1. tetragonal NiNb2Se6 [#136]: PET-OMat-S (machine-learned potential) formation energy per atom -0.46 eV per atom
2. hexagonal WReS2Te2 [#187]: PBE+D3(BJ) volume 20.7 Å3/atom
3. CaF2-type CoSi2, -1.2% biaxial strain in the (001) plane: CHGNet 0.3.0 (machine-learned potential) volume 12.8 Å3/atom; vs expt.: unstrained CoSi2 (Fm-3m): volume = 12.87 Å³/atom (diffraction)
4. rhombohedral Fe5NiO8 [#166], +1.5% biaxial strain in the (10-10) plane, other dimensions held: DFT-PBE (remark: not the ground state; doubtful) mean nearest-neighbour distance 1.946 angstrom, shortest Fe–X distance (X in the first shell) 1.919 angstrom, maximum first-shell Fe–neighbour separation r_max 2.038 angstrom
5. Mo4SSe5Te2 [P3m1], +0.8% biaxial strain in the (0001) plane: PBE0@PBE calculated VBM–CBM gap 1.36 eV
6. MgS [P63mc], at 4.5 GPa: HSE06@PBE calculated direct band gap 4.857 eV
7. monoclinic SnSi3C4 [#6]: DFT-PBE density of states within about 0.2 eV of the Fermi energy 0.203 states/eV per atom
8. NiSi2 [I4/mmm]: GFN1-xTB (tight binding) (remark: doubtful: it relaxed to a cell whose proportions differ from the given one's by over 8%) energy relative to the fluorite phase 159.9 meV atom⁻¹